First-principles data

rhombohedral Si₂CGe in R3m, no. 160 / MACE-MPA-0 (machine-learned potential) / enthalpy of formation: 0.3 eV per atom
tetragonal Cd₂SiGeAs₄ in I-4, no. 82 / PBEsol / enthalpy of formation: -0.1 eV per atom
Na5InSe4 in P21/m / PBEsol / crystal density: 3.505 g/cm^3 / mean nearest-neighbour (NN) spacing: 2.744 angstrom / cell parameter a: 6.949 angstrom / b lattice parameter: 9.184 angstrom / length of lattice vector c: 8.101 angstrom / conventional unit-cell parameter β: 90.69 deg
3R-MoSSe in R3m, sheet, 1 layer / HSEsol (remark: doubtful) / VBM depth below vacuum: 6.5 eV
1T-SnSSe, Br_S defect, 1 in 9 / PBEsol+D3(BJ) (remark: doubtful: it includes the strain energy of another functional's geometry) / substitution energy E_sub: -0.2 eV
hexagonal GaN(10-10) surface, 5.5 Å film / PBEsol / VBM depth below vacuum: 5.8 eV; vs measured: GaN (P63mc): ionisation energy 7.5 eV (p-type; sum of electron affinity and band gap)
wurtzite ZnS(10-10) surface in P6₃mc, no. 186, 6.7 Å film / PBE / computed band-gap energy: 2.4 eV; vs measured: bulk ZnS (2H, P63mc): band gap 3.91 eV (2 K, gap at Gamma)
orthorhombic Al₅P₂As₂Sb in Imm2, no. 44 / mBJ / computed widest gap in the density of states around E_F: 1.522 eV / computed ε(lowest unoccupied) − ε(highest occupied): 1.522 eV
rock-salt NaF in Fm-3m, (001) surface, 9.3 Å film / LDA (remark: doubtful: it includes the strain energy of another functional's geometry) / surface energy: 0.4 J/m²
WTaS4 in P-6m2, Cl substituting for S (next to 3 W), 1 in 16 / SevenNet-l3i5 (machine-learned potential) (remark: doubtful: it includes the strain energy of another functional's geometry) / substitution energy E_sub: 0.6 eV
orthorhombic WMoSe₄ in Pmmn, no. 59 / r2SCAN+D3(BJ) / computed widest gap in the density of states around E_F: 1.018 eV / computed ε(lowest unoccupied) − ε(highest occupied): 1.018 eV; vs measured: Mo0.5W0.5Se2 (monolayer, P63/mmc): optical gap 1.63 eV (monolayer, 12 K, photoluminescence)
monoclinic YSc₄N₅ in C2/m, no. 12, C_N defect (next to 6 Sc), 1 in 15 / RPBE / computed ε(lowest unoccupied) − ε(highest occupied): 0.000 eV
cubic NiSi₂(111) surface in Fm-3m, no. 225, 12.6 Å film / PBE / work function φ: 4.6 eV; vs measured: NiSi2 (Fm-3m): work function 5.03 eV
TiO₂, (001)-oriented film, about 9 Å thick, with Se for the outermost O / PW91 / electron affinity χ: 5.0 eV
AlAs, (110)-oriented film, about 14 Å thick, with Sb for the outermost As / HSE06@PBE / computed band-gap energy: 0.9 eV
α-MoB₂ in P6/mmm, no. 191, C_B defect, 1 in 16 / LDA / DOS within ~0.4 eV of E_F: 0.469 states/eV per atom
Si7Ge in P-43m / GFN1-xTB (tight binding) / Voigt–Reuss–Hill shear modulus: 44.85 GPa / E_VRH: 113.8 GPa / mixing enthalpy (reference states: Ge and Si, both in space group Fd-3m): -53.80 meV/atom / Poisson's ratio (Voigt–Reuss–Hill average): 0.269 / Vickers hardness (empirical model): 6.772 GPa / polycrystalline P-wave velocity: 7.520 km s⁻¹
monoclinic InGa₂AlSb₂As₂ in Cm, no. 8 / PET-OMAD-S (machine-learned potential) / cell volume per atom: 27 Å³ per atom
orthorhombic TiSi₂(010) surface in Immm, no. 71, 11.9 Å film / PBE / mean nearest-neighbour (NN) spacing: 2.627 angstrom / height difference between the highest and lowest nuclei in the film: 10.32 angstrom / shortest interatomic contact: 2.576 angstrom
trigonal Ta₂NbC₃(10-10) surface in P-3m1, no. 164, 11.0 Å film / r²SCAN / surface energy: 3.4 J/m²
orthorhombic CuAlSnO₄ in Imma, no. 74, N_O defect (2-fold site), 4.17% N / PBE / cell parameter a: 5.838 angstrom / b lattice parameter: 6.316 angstrom / length of lattice vector c: 8.705 angstrom / average nearest-neighbor distance at the doped site: 1.892 angstrom / change in average atomic volume: -0.149 %
monoclinic Fe₂TeS₃ in Pm, no. 6 / PBE (remark: doubtful: the gap is so narrow that the bands may be inverted) / electron band mass: 2.04 mₑ
trigonal CdSiS₃ in P3m1, no. 156, freestanding sheet, 1 layer / PBE+D3(BJ) / energy of cleavage: 0.4 J/m²
alpha-quartz SiO2 in P3221 / HSE06@PBE / computed direct gap E_g,dir: 7.733 eV; vs measured: SiO2 (P42/mnm): optical gap 8.75 eV (single crystal, 290 K, optical absorption threshold)